ordered Mg$_{0.25}$Zn$_{0.75}$O (#6) by MACE-MPA-0+D3(BJ) (machine-learned potential) => formation enthalpy -1.89 eV per atom
MgZnO2 (R-3m), (11-20) surface, 6.1 Å film by DFT-LDA => electron affinity (EA) 4.01 eV
AgBiP$_2$S$_6$, substitutional Pb impurity at the P site (PbP) (site 1 of 2) in a sheet, substitution level 1/6 by GGA-PBE (remark: doubtful) => electron work function 5.93 eV
Ru$_5$Si$_3$ (#55), neutral vacancy on the Ru sublattice (VRu) (next to 8 Ru and 6 Si), periodic cell with 32 atoms by GGA-PBE => density of electronic states g(E) within roughly 0.4 eV on either side of the Fermi level 0.737 states/eV per atom
ordered PbSn$_{0.5}$Ge$_{0.5}$Cl$_4$ (#10) by GGA-PBE (remark: doubtful: the cell and its end members may not have kept one structure) => mixing enthalpy with respect to R$\bar{3}$m PbSnCl$_4$ and R$\bar{3}$m PbGeCl$_4$ 2.520 meV per atom
CsRbFCl (P4mm), neutral F vacancy, 32-atom cell, from the pure elements by GGA-PBE => formation energy 5.58 eV
ordered Zr$_{0.5}$Ti$_{0.5}$O$_2$ (100) (#12), 5.1 Å thick film by PBE+U => computed VBM–CBM gap 2.54 eV; vs observed: bulk Zr0.5Ti0.5O2 (alloy, Pbcn): band gap 3.65 eV (diffuse reflectance at room temperature)
PtSn4-type IrSn$_4$ (110), 8.4 Å thick film by PET-OMat-S (machine-learned potential) => specific surface energy 0.67 J/m^2
Mo$_2$Pt$_6$W (#12), neutral vacancy on the Pt sublattice (VPt) (next to 5 Mo and 7 Pt), periodic cell with 27 atoms by GGA-PBEsol => density of electronic states g(E) within roughly 0.4 eV on either side of the Fermi level 0.593 states/eV per atom
lithium hexafluorostannate (10$\bar{1}$0) (#162), 8.7 Å thick film by RPBE => computed VBM–CBM gap 4.57 eV
2H beta-gallium selenide, substitutional Bi impurity at the Se site (BiSe), with 6.25% bismuth by PBE+D3(BJ) (remark: doubtful) => computed largest gap near E$_F$ 0.481 eV; vs observed: undoped GaSe (P63/mmc): band gap 2.0 eV
NbO$_5$Ta (#11), substitutional P impurity at the O site (PO) (next to 1 Nb and 1 Ta), substitution level 1/20 by GGA-PBEsol (remark: doubtful: it includes the strain energy of another functional's geometry) => ΔE$_{sub}$ 6.44 eV
ordered ZnS$_{0.25}$Se$_{0.75}$ (11$\bar{2}$0) (#160), 3.9 Å thick film by r²SCAN => VBM depth below vacuum 6.08 eV
ordered Hf$_{0.5}$Zr$_{0.5}$O$_2$ (#115), neutral vacancy on the O sublattice (VO) (next to 2 Zr), 24-atom supercell at -1% (001) epitaxial strain by HSE06@PBE => computed largest gap near E$_F$ 3.666 eV, computed gap between the highest occupied and lowest unoccupied levels 2.088 eV
Be2GaTi3 (P-3m1), (10-10) surface, 3.7 Å film by GGA-PBE (remark: doubtful: it includes the strain energy of another functional's geometry) => specific surface energy 2.26 J/m^2
cubic STO (#221), neutral vacancy on the Ti sublattice (VTi), 40-atom cell, μ$_i$ = μ$_i$(pure element) by GGA-PBEsol => formation energy 15.14 eV
manganese(II) sulfide (#166), substitutional Fe impurity at the Mn site (FeMn), substitution level 1/14 by DFT-LDA (remark: doubtful: it includes the strain energy of another functional's geometry) => ΔE$_{sub}$ 0.50 eV
SrBa2F6 (P-3m1) by HSE06@PBE => computed VBM–CBM gap 8.87 eV
ordered Ge$_{1.5}$Si$_{1.5}$N$_4$ (#174), neutral interstitial O atom (O$_{i}$), 28-atom cell, μ$_i$ = μ$_i$(pure element) by PBE+D3(BJ) (remark: doubtful: it includes the strain energy of another functional's geometry) => formation energy 1.21 eV
B20 nickel monosilicide (001) (#198), 4.5 Å thick film by GGA-PBEsol => specific surface energy 1.19 J/m^2
L12 MnPt3 (Pm-3m), neutral Mn vacancy, 32-atom cell, Mn-rich by GGA-PBE => formation energy 2.10 eV
ZB gallium arsenide (110), 8.0 Å thick film by GGA-PBE => VBM depth below vacuum 4.94 eV; vs observed: ionisation energy 5.4 eV (single crystal, (110) face, cleaved surface, photoelectric yield spectra)
AgCu$_2$Sn (100) (#31), 4.4 Å thick film by GGA-PBEsol => specific surface energy 0.94 J/m^2
arsenic tritelluride, free-standing 2D crystal by rSCAN => computed largest gap near E$_F$ 0.630 eV, computed gap between the highest occupied and lowest unoccupied levels 0.630 eV